We ran DFT-PBEsol on PdNi7 [Fm-3m, no. 225] and found that its cell parameter a is 7.057 angstrom. When Mg2AuIn [P4/mmm, no. 123] is calculated with DFT-r2SCAN, the cell parameter a is 3.275 angstrom and the cell parameter along the c axis is 7.514 angstrom. We ran DFT-HSE06 on sulfur-site bismuth (BiS) in Na2HSI [P-1, no. 2] (1 in 6) and found that its cell parameter a is 7.240 angstrom, its lattice parameter b is 4.586 angstrom, its cell parameter along the c axis is 8.072 angstrom, its mean dopant–nearest-neighbour distance is 1.818 angstrom and its lattice volume change on a per-atom basis is 4.845 %. We ran DFT-PBEsol on Ba2CaTaO6 [C2/m, no. 12] and found that its cell parameter a is 10.31 angstrom, its lattice parameter b is 5.940 angstrom, its cell parameter along the c axis is 6.016 angstrom, its ρ_calc is 6.532 g/cc, its average nearest-neighbor distance ⟨d_NN⟩ is 2.151 angstrom and its conventional unit-cell parameter β is 125.3 degrees. We ran DFT-PBEsol on a (0001) film of Ru2Co5 (about 14 Å thick ({111} on the underlying cubic axes)) and found that its cell parameter a is 2.555 angstrom, its average nearest-neighbor distance ⟨d_NN⟩ is 2.463 angstrom and its separation of the outermost nuclei along the surface normal is 11.86 angstrom. We ran DFT-r2SCAN on V4MoMn5 [P4/mmm, no. 123] and found that its cell parameter a is 2.870 angstrom, its cell parameter along the c axis is 14.47 angstrom, its ρ_calc is 8.000 g/cc, its average nearest-neighbor distance ⟨d_NN⟩ is 2.482 angstrom and its closest atom–atom distance is 2.472 angstrom. When Ge substituting for Ga in ScPtGa [P31m] (1 in 9) is calculated with DFT-r2SCAN, the cell parameter a is 7.204 angstrom, the cell parameter along the c axis is 3.456 angstrom, the mean distance between the dopant and its 10 nearest neighbours is 2.864 angstrom and the lattice volume change on a per-atom basis is -0.105 %. We ran r²SCAN+D3(BJ) on P substituting for Se (site 5 of 7) in TaPt4Se7Te3 [P3m1] (1 in 21) and found that its cell parameter a is 3.768 angstrom, its cell parameter along the c axis is 27.62 angstrom, its mean distance between the dopant and its 3 nearest neighbours is 2.385 angstrom and its lattice volume change on a per-atom basis is -0.961 %. When ordered AgGaSe0.5Te1.5 [C2, no. 5] is calculated with DFT-r2SCAN, the cell parameter a is 13.29 angstrom, the lattice parameter b is 6.314 angstrom, the cell parameter along the c axis is 6.234 angstrom, the ρ_calc is 5.821 g/cc, the average nearest-neighbor distance ⟨d_NN⟩ is 2.574 angstrom and the conventional unit-cell parameter β is 117.0 degrees. When La2AsSe [I4_1/amd, no. 141] is calculated with DFT-r2SCAN, the cell parameter a is 6.147 angstrom, the cell parameter along the c axis is 12.32 angstrom, the ρ_calc is 6.158 g/cc, the average nearest-neighbor distance ⟨d_NN⟩ is 3.040 angstrom and the closest atom–atom distance is 3.028 angstrom. We ran DFT-r2SCAN on cadmium-site lithium (LiCd) (site 1 of 5) in ordered CdS0.2Te0.8 [Cm, no. 8] (1 in 15) and found that its cell parameter a is 7.782 angstrom, its lattice parameter b is 4.496 angstrom, its cell parameter along the c axis is 18.84 angstrom, its mean distance between the dopant and its 4 nearest neighbours is 2.639 angstrom and its lattice volume change on a per-atom basis is -1.825 %. We ran DFT-HSE06 on ordered Mg0.5Cd0.5Te [R3m, no. 160] and found that its cell parameter a is 4.610 angstrom, its cell parameter along the c axis is 45.07 angstrom, its ρ_calc is 4.708 g/cc, its average nearest-neighbor distance ⟨d_NN⟩ is 2.814 angstrom and its closest atom–atom distance is 2.798 angstrom. We ran DFT-r2SCAN on Ga4Al3P4As3 [R3m] and found that its cell parameter a is 3.924 angstrom and its cell parameter along the c axis is 67.34 angstrom. We ran DFT-PBEsol on LaLuSc2Se6 [P3m1, no. 156] and found that its cell parameter a is 4.400 angstrom and its cell parameter along the c axis is 14.72 angstrom. We ran DFT-PBEsol on tellurium-site bromine (BrTe) in NpTe [Pm-3m, no. 221] (1 in 16) and found that its cell parameter a is 3.692 angstrom, its mean distance between the dopant and its 8 nearest neighbours is 3.224 angstrom and its lattice volume change on a per-atom basis is -0.247 %. We ran DFT-HSE06 on oxygen-site sulfur (SO) in K3OBr [Pm-3m, no. 221] (12.5% S) and found that its cell parameter a is 5.324 angstrom, its mean distance between the dopant and its 6 nearest neighbours is 2.879 angstrom and its lattice volume change on a per-atom basis is 6.011 %. We ran DFT-PBEsol on aluminum-site indium (InAl) (site 1 of 2) in PuAl3 [R-3m, no. 166] (3.7% In) (remark: not the ground state) and found that its cell parameter a is 6.072 angstrom, its cell parameter along the c axis is 21.33 angstrom, its mean distance between the dopant and its 12 nearest neighbours is 3.029 angstrom and its lattice volume change on a per-atom basis is 1.130 %. We ran DFT-r2SCAN on cobalt-site rhodium (RhCo) in MnCoSn4 [C2/m, no. 12] (1 in 4) (remark: doubtful) and found that its cell parameter a is 9.199 angstrom, its lattice parameter b is 11.58 angstrom, its cell parameter along the c axis is 6.514 angstrom, its mean distance between the dopant and its 10 nearest neighbours is 2.837 angstrom and its lattice volume change on a per-atom basis is 1.230 %. When La3Pt2NiZnSn2 [Amm2, no. 38] is calculated with DFT-r2SCAN, the cell parameter a is 4.124 angstrom, the lattice parameter b is 13.10 angstrom, the cell parameter along the c axis is 7.547 angstrom, the ρ_calc is 9.517 g/cc, the average nearest-neighbor distance ⟨d_NN⟩ is 2.869 angstrom and the closest atom–atom distance is 2.691 angstrom. When Ca2V2O7 [C2/m, no. 12] is calculated with DFT-HSE06, the cell parameter a is 7.234 angstrom, the lattice parameter b is 9.301 angstrom, the cell parameter along the c axis is 4.951 angstrom, the ρ_calc is 3.003 g/cc, the average nearest-neighbor distance ⟨d_NN⟩ is 1.806 angstrom and the conventional unit-cell parameter β is 102.5 degrees. We ran DFT-r2SCAN on Ba2O [P4/nmm, no. 129] and found that its cell parameter a is 5.111 angstrom, its cell parameter along the c axis is 9.569 angstrom, its ρ_calc is 3.862 g/cc, its average nearest-neighbor distance ⟨d_NN⟩ is 2.528 angstrom and its closest atom–atom distance is 2.445 angstrom. When selenium-site antimony (SbSe) (next to 1 La, 3 Na and 2 Y) in Na2LaYSe4 [P2/m, no. 10] (1 in 16) is calculated with DFT-r2SCAN, the cell parameter a is 7.403 angstrom, the lattice parameter b is 4.274 angstrom, the cell parameter along the c axis is 7.386 angstrom, the mean distance between the dopant and its 6 nearest neighbours is 3.132 angstrom and the lattice volume change on a per-atom basis is 1.516 %. When nickel-site zinc (ZnNi) (site 4 of 4) in RhCoNi4Al6 [Pmm2, no. 25] (1 in 8) is calculated with DFT-r2SCAN, the cell parameter a is 2.909 angstrom, the lattice parameter b is 5.749 angstrom, the cell parameter along the c axis is 8.749 angstrom, the mean distance between the dopant and its 8 nearest neighbours is 2.556 angstrom and the lattice volume change on a per-atom basis is 1.495 %. When indium-site zinc (ZnIn) in ordered In0.5Al0.5BP2 [Pmm2, no. 25] (1 in 4) is calculated with DFT-r2SCAN, the cell parameter a is 3.473 angstrom, the lattice parameter b is 7.034 angstrom, the cell parameter along the c axis is 5.390 angstrom, the mean distance between the dopant and its 4 nearest neighbours is 2.332 angstrom and the lattice volume change on a per-atom basis is -2.276 %. We ran DFT-r2SCAN on germanium-site gallium (GaGe) in ordered W0.5Mo0.5Ge0.5Si1.5 [Cmcm, no. 63] (16.7% Ga) and found that its cell parameter a is 4.569 angstrom, its lattice parameter b is 7.920 angstrom, its cell parameter along the c axis is 9.147 angstrom, its mean distance between the dopant and its 10 nearest neighbours is 2.649 angstrom and its lattice volume change on a per-atom basis is -0.027 %. When ordered In0.75Al0.25P0.625Sb0.375 [Pm, no. 6] is calculated with DFT-r2SCAN, the cell parameter a is 7.390 angstrom, the lattice parameter b is 4.268 angstrom and the cell parameter along the c axis is 14.22 angstrom. When Nb5Pt3O [P6_3/mcm, no. 193] is calculated with DFT-r2SCAN, the cell parameter a is 8.003 angstrom and the cell parameter along the c axis is 5.027 angstrom. When α-Zn3V2O8 is calculated with DFT-r2SCAN, the cell parameter a is 6.052 angstrom, the lattice parameter b is 11.54 angstrom and the cell parameter along the c axis is 8.245 angstrom. Measurements on it find a = 6.114, b = 11.53, c = 8.301 Å (powder X-ray diffraction, on the paper's own axes). We ran DFT-r2SCAN on Ge substituting for P in H2MnP2O7 [C2/c] (1 in 8) and found that its cell parameter a is 7.089 angstrom, its lattice parameter b is 7.811 angstrom, its cell parameter along the c axis is 9.459 angstrom, its mean distance between the dopant and its 4 nearest neighbours is 1.746 angstrom and its lattice volume change on a per-atom basis is -0.581 %. We ran DFT-r2SCAN on Ni substituting for Ru (site 4 of 6) in MoRu5 [P-6m2] (10% Ni) and found that its cell parameter a is 2.710 angstrom, its cell parameter along the c axis is 25.72 angstrom, its mean distance between the dopant and its 12 nearest neighbours is 2.655 angstrom and its lattice volume change on a per-atom basis is -1.526 %. When cubic CeO2 is calculated with DFT-PBEsol, the cell parameter a is 5.398 angstrom. Measurements on it find a = 5.41 Å (fluorite, X-ray diffraction). When SrHg3 [P6_3/mmc, no. 194] is calculated with DFT-r2SCAN, the cell parameter a is 6.997 angstrom and the cell parameter along the c axis is 5.167 angstrom. As measured, it has a = 6.878, c = 5.097 Å (Ni3Sn type).